Computed values

* HfTiS₂Se₂ (C2/m, no. 12), neutral point defect Hf_Ti, supercell size: 36 atoms: rVV10 D(E) averaged from about 0.4 eV below to about 0.4 eV above E_F 0.201 states/eV per atom
* AgInSn (F4̄3m, no. 216), (110) slab, t_film = 4.7 Å: hybrid DFT (HSE06) (remark: doubtful: it includes the strain energy of another functional's geometry) surface energy σ 0.52 J/m^2
* Sc₂TiNbGe₂ (P4̄m2, no. 115): DFT (r2SCAN) D(E) averaged from about 0.4 eV below to about 0.4 eV above E_F 0.685 states/eV per atom
* Ta3W4Mo2 (P-3m1), neutral Mo-on-Ta antisite (next to 1 Mo, 3 Ta and 4 W), 36-atom cell, from the pure elements: DFT (r2SCAN) formation energy -0.08 eV
* hexagonal lanthanum tribromide: GW (G₀W₀@r2SCAN) calculated largest E_g near the Fermi energy 5.918 eV, calculated gap between the highest occupied and lowest unoccupied levels 5.918 eV [experiment: band gap = 5.9 eV]
* Ba₂AuZn₃ (Fmmm, no. 69), point defect Ga_Au, 1-in-4 replacement: PET-OMat-S (machine-learned potential) substitutional energy 0.76 eV
* BeCuSeTe (Cc, no. 9): vdW-DF-cx (remark: doubtful: it includes the strain energy of another functional's geometry) enthalpy of mixing ΔH_mix from the I4̄2d end members Be₂SeTe and Cu₂SeTe 44.16 meV per atom
* HgZn₂SSe₂ (Cm, no. 8), (010) slab, t_film = 6.0 Å: DFT (PBEsol) calculated minimum vertical band gap 1.515 eV
* Zn₅Se₃Te₂ (R3m, no. 160), neutral point defect v_Zn (site 5 of 5), 40 atoms per supercell, pure elements as reference: DFT (r2SCAN) (remark: doubtful) formation energy 2.91 eV
* Zr3AlC2 MAX phase (P63/mmc), In substituting for Al, 1 in 6: r2SCAN+D3(BJ)+SOC D(E) averaged from about 0.4 eV below to about 0.4 eV above E_F 0.267 states/eV per atom
* Co₄Se₅S₃ (R3, no. 146): SevenNet-0 (machine-learned potential) G_H 47.00 GPa, Young's modulus (Voigt–Reuss–Hill average) 123.2 GPa, highest Gamma-point phonon wavenumber of the calculated cell 278.7 cm⁻¹, enthalpy of mixing ΔH_mix from the Pa3̄ end members CoS₂ and CoSe₂ 21.56 meV per atom, Hill-averaged Poisson ratio 0.311, polycrystalline longitudinal elastic wave velocity v_l 5.149 km s⁻¹
* LiAlSi2O6 (C222), Hg substituting for Al, 1 in 4: WC (remark: doubtful: it includes the strain energy of another functional's geometry) substitutional energy 9.00 eV
* NiAu₂ (C2/m, no. 12): DFT (LDA) D(E) averaged from about 0.2 eV below to about 0.2 eV above E_F 0.863 states/eV per atom, spin polarisation near the Fermi level -32.47 %, maximum local spin moment 0.225 μ_B
* CaF2-type platinum dialuminide: vdW-DF3-opt1 D(E) averaged from about 0.4 eV below to about 0.4 eV above E_F 0.393 states/eV per atom
* Pb2HgS2I2 (C2/m), (010) surface, 8.9 Å film: hybrid DFT (HSE06) surface energy σ 0.15 J/m^2
* Ta₃TiV₆W₂ (R3m, no. 160): r2SCAN+SOC (remark: doubtful: it includes the strain energy of another functional's geometry) enthalpy of mixing ΔH_mix from the R3̄m end members Ta₂V₃W and Ti₂V₃W 0.657 meV per atom
* Zr2TiVN4 (R3m): DFT (PBEsol) V/N 10.3 Å^3/atom
* MgCd₂Hg₂O₅ (C2/m, no. 12): DFT (r2SCAN) (remark: doubtful: the cell and its end members may not have kept one structure) enthalpy of mixing ΔH_mix from the I4/m end members MgCd₄O₅ and MgHg₄O₅ 3.805 meV per atom
* ThAsS (P4/nmm), (100) surface, 4.0 Å film: TM (remark: doubtful: it includes the strain energy of another functional's geometry) surface energy σ 1.06 J/m^2
* CuP4 (P21/c), (010) surface, 4.8 Å film: hybrid DFT (HSE06) (remark: doubtful: it includes the strain energy of another functional's geometry) surface energy σ 0.78 J/m^2
* CaGa₂As₂ (P6₃/mmc, no. 194), point defect Bi_As, x_Bi = 25%: DFT (r2SCAN) lattice parameter along the a axis 4.083 Å, length of lattice vector c 17.06 Å, average bond length at the dopant site (3 nearest neighbors) 2.679 Å, change in average atomic volume 7.584 %
* HfNbS₂Te₂ (P2/m, no. 10), freestanding sheet, N = 2 layers: r2SCAN-L workfunction 4.75 eV
* CsScS₂ (R3m, no. 160), (112̄0) slab, t_film = 5.7 Å: DFT (LDA) ionization potential 4.07 eV
* In₂AlAs₃ (P3̄m1, no. 164), (101̄0) slab, t_film = 16.9 Å: hybrid DFT (HSE06) (remark: doubtful: it includes the strain energy of another functional's geometry) surface energy σ 0.55 J/m^2